cubic CaSiO3 perovskite (Pm-3m), at 3 GPa
functional: CHGNet 0.3.0+D3(BJ) (machine-learned potential)
V/N: 9.0 Å^3/atom
experimental value: CaSiO3 (P-1) at ambient pressure: volume = 12.56 Å³/atom (diffraction)

CdGeTeO6 (P-31c)
functional: r²SCAN
V/N: 12.0 Å^3/atom